DFT results

formula & symmetry & experiment & functional & volume per atom [Å3/atom] \\
\hline
K2NiF4-type Sr$_{2}$RuO$_{4}$ & - & volume = 13.56 Å³/atom (diffraction) & PBE & 13.8 \\
rhombohedral KVTe$_{2}$ & R$\bar{3}$m & - & PBE & 29.9 \\
tetragonal RbMgRu$_{4}$AlAs$_{3}$ & I4/mmm & - & r2SCAN & 20.0 \\
rock-salt CsF & - & volume = 27.11 Å³/atom (diffraction) & HSE06 & 28.0 \\
tetragonal Li$_{2}$Pt$_{4}$ZnAl & P4/mmm & - & r2SCAN & 13.3 \\
trigonal CaGaGeH & P3m1 & volume = 17.90 Å³/atom (diffraction) & r2SCANh & 17.4 \\
hexagonal KZnN & P$\bar{6}$m2 & - & r2SCAN & 16.4 \\
Rb2AuAs & Cmcm & - & r2SCAN & 33.0 \\